Benchmark for N-phase NaNbO3

Volume: calculated: PBEsol 11.92 Å³/atom; PBE 12.34 Å³/atom; MACE-MPA-0+D3(BJ) (machine-learned potential) 12.26 Å³/atom; SCAN 12.1 Å³/atom; r²SCAN+rVV10 11.84 Å³/atom; WC 11.93 Å³/atom; PET-OMAD-S (machine-learned potential) 11.98 Å³/atom; r2SCAN 11.97 Å³/atom; HSE06+D3 11.56 Å³/atom; LDA 11.52 Å³/atom; MACE-MPA-0 (machine-learned potential) 12.6 Å³/atom; HSE06 11.95 Å³/atom; vdW-DF-C09 11.95 Å³/atom; r²SCAN+U 11.97 Å³/atom | lab: 11.93 Å³/atom (84 K, diffraction)
Lattice constant c: calculated: r2SCAN 13.76 Å; LDA 13.58 Å; PBE 13.9 Å; PBEsol 13.7 Å | lab: 13.73 Å (84 K, diffraction); 13.685 Å (12 K, neutron powder diffraction)
Lattice constant a: calculated: PBE 5.544 Å; r2SCAN 5.487 Å; LDA 5.422 Å; PBEsol 5.489 Å | lab: 5.481 Å (12 K, neutron powder diffraction); 5.486 Å (84 K, diffraction)